Simulation summary

BP, film, in (110) orientation,, approximately 10 Å thick by GGA-PBEsol -> theoretical smallest direct gap 1.459 eV
anatase TiO2 (space group I41/amd) by HSE06 -> theoretical smallest direct gap 3.897 eV [experiment: smallest direct gap 3.98 eV (anatase, experiment quoted from earlier work)]
InS (space group P63/mmc) by r2SCAN+D3(BJ) -> theoretical smallest direct gap 1.271 eV [experiment: InS (orthorhombic, Pnnm): smallest direct gap 2.58 eV (single crystal, 10 K, optical absorption)]
1T-SnSe2 (space group P-3m1), sheet, 3 layers by HSE06 -> theoretical smallest direct gap 1.571 eV [experiment: bulk SnSe2 (CdI2 type, P-3m1): smallest direct gap 1.97 eV (single crystal, 77 K, allowed direct transitions, optical absorption edge)]